{"formula": "ordered Sc0.5In0.5N", "sg": "P-4m2", "xc": "full matrix elements in PBEsol, on HSE06's bands", "electron mobility calculated with full electron–phonon matrix elements [cm2/V·s]": 740}
{"formula": "LiHgI3", "sg": "Cmc21", "xc": "HSE06+D3", "average volume per atom [A^3/atom]": 33}
{"formula": "spinel Al2Se4Zn", "xc": "Boltzmann equation in r2SCAN", "wave-like tunneling fraction of the lattice thermal conductivity at 300 K from the Boltzmann transport equation with r2SCAN [%]": 5.18, "κph anisotropy ratio (max/min, 300 K, r2SCAN-BTE)": 1.00, "κ_lat along the lowest-conductivity axis (T = 300 K, r²SCAN) [W m⁻¹ K⁻¹]": 8.10, "average phonon broadening relative to mode frequency at 300 K from the BTE with the r2SCAN functional [%]": 1.90, "κl,avg (300 K, phonon BTE, r2SCAN) [W m⁻¹ K⁻¹]": 8.15}
{"formula": "SrLaMnNbO6", "sg": "Pc", "xc": "HSE", "computed min. direct gap [eV]": 3.32}
{"formula": "SbTm3", "sg": "P4_2/n", "case": "wavelength: 633, thickness: 10", "xc": "GGA-PBEsol", "CIE 1976 colour parameter b*": 5, "CIELAB chroma": 5, "integrated solar absorptance A_sol of an optically flat surface [%]": 48, "luminous transmittance in daylight (10 nm film) [%]": 36, "energy width of the hyperbolic regime [eV]": 0.00, "difference in %R between polarizations (λ = 633 nm) [points]": 3}
{"formula": "ordered Mg0.5Zn0.5Se", "sg": "P-4m2", "xc": "r²SCAN", "ΔEf [eV atom⁻¹]": -1.1}
{"formula": "Ba2HfO4", "sg": "I4/mmm", "xc": "an optimally tuned hybrid (PBE-based, with a spin-orbit correction)", "computed difference between the minimum direct gap and the fundamental gap with the optimally tuned hybrid functional [eV]": 0.13}
{"formula": "Na5Sn2", "sg": "R-3m", "xc": "r²SCAN", "ΔEf [eV atom⁻¹]": -0.2}
{"formula": "Ge7Si25", "sg": "P1", "case": "(1 0 -1) slab", "xc": "r²SCAN", "specific surface energy [J m⁻²]": 1.4}
{"formula": "BO4Ta", "sg": "I4_1/amd", "case": "gap: own, wavelength: 450, height: 90", "xc": "MPB, on r2SCAN+rVV10", "minimum center-to-center spacing of two waveguides at a wavelength of 450 nm [nm]": 616}
{"formula": "Ba4O10Zr3", "sg": "I4/mmm", "xc": "an optimally tuned hybrid (PBE-based, with a spin-orbit correction)", "computed difference between the minimum direct gap and the fundamental gap with the optimally tuned hybrid functional [eV]": 0.16}
{"formula": "Hf2NZn", "sg": "Cmcm", "xc": "Ziman's formula (on r2SCAN's electron-phonon coupling, with PBEsol's spin-orbit correction)", "phonon-limited TCR at 300 K (r2SCAN, including any SOC correction) [% per K]": 0.376}
{"formula": "Al2MgS4", "sg": "R-3m", "xc": "G0W0 from r2SCAN, before the exciton", "computed Eg (G0W0, no excitonic correction) [eV]": 3.91}
{"formula": "As2BaLaPd2", "sg": "P-3m1", "xc": "r²SCAN", "compression modulus [GPa]": 79}
{"formula": "YAuAl", "sg": "Pnma", "xc": "r²SCAN", "compression modulus [GPa]": 101}
{"formula": "AuLi2Sn", "sg": "F-43m", "xc": "r²SCAN", "average volume per atom [A^3/atom]": 17, "experimental value": "volume 16.68 Å³/atom (diffraction)"}
{"formula": "LiSr2Tl3", "sg": "Cm", "xc": "r²SCAN", "magnetization M [Bohr magnetons per atom]": 0.0}
{"formula": "Ag2Ga2S3Te", "sg": "C2", "xc": "HSE", "computed electronic band gap [eV]": 2.0}
{"formula": "Ag2GeMgTe4", "sg": "I-42m", "case": "(1 0 1) slab", "xc": "r²SCAN", "specific surface energy [J m⁻²]": 0.3}
{"formula": "BaBr2O6", "sg": "Fdd2", "xc": "r²SCAN", "crystallographic density Dx [g cm⁻³]": 4.00, "decomposition energy ΔEd (compound minus competing phases) [meV/atom]": 126, "atomisation energy per atom [eV atom⁻¹]": 3.13}
{"formula": "ordered Cd0.75Zn0.25Se", "sg": "P-43m", "xc": "HSEsol", "computed electronic band gap [eV]": 1.6}
{"formula": "O4SnZn2", "sg": "P4_122", "xc": "HSE", "computed electronic band gap [eV]": 3.3}
{"formula": "Li4SrP2", "sg": "R-3m", "xc": "HSE", "computed electronic band gap [eV]": 1.6}
{"formula": "Ni5Sr2Zn5", "sg": "Cmmm", "case": "(1 3 0) slab, spin-paired calculation", "xc": "r²SCAN", "specific surface energy [J m⁻²]": 1.2}
{"formula": "CrSi", "sg": "P2_13", "case": "(1 1 0) slab", "xc": "r²SCAN", "specific surface energy [J m⁻²]": 2.0}
{"formula": "Al2Ge2O7", "sg": "C2/c", "xc": "HSE", "static relative permittivity": 7}
{"formula": "Ca4N4Ti", "sg": "P-1", "xc": "r2SCAN+rVV10", "magnetization M [Bohr magnetons per atom]": 0.0}
{"formula": "BCsLi2S3", "sg": "Pnma", "xc": "r²SCAN", "average volume per atom [A^3/atom]": 23, "experimental value": "volume 23.10 Å³/atom (diffraction)"}
{"formula": "Co3Ga4Mn", "sg": "P4/mmm", "case": "(1 0 4) slab", "xc": "r²SCAN", "specific surface energy [J m⁻²]": 1.4}
{"formula": "AgAl3As2Se2", "sg": "P-4m2", "xc": "DD-RSH-CAM with spin-orbit coupling", "computed electronic band gap [eV]": 2.4}
{"formula": "NaAg3Al2", "sg": "P6/mmm", "case": "(10-10) surface", "xc": "r²SCAN", "specific surface energy [J m⁻²]": 0.9}
{"formula": "ScHfGaGe3", "sg": "Amm2", "xc": "r2SCAN, from the optical spectrum", "plasma frequency ωp of the free electrons [eV]": 5.12}